Calculated properties

| compound | symmetry | experimental value | theory | result |
|---|---|---|---|---|
| MoTaS4 | P3m1 | - | rev-vdW-DF2 | density 6.01 g/cm³; energy above competing phases 35 meV/atom; states at Fermi level 0.22 per eV per atom |
| antimony trioxide | Iba2 | Sb2O3 (Fd-3m): volume = 17.17 Å³/atom (diffraction) | r2SCAN+rVV10 | volume 16.3 Å³ per atom |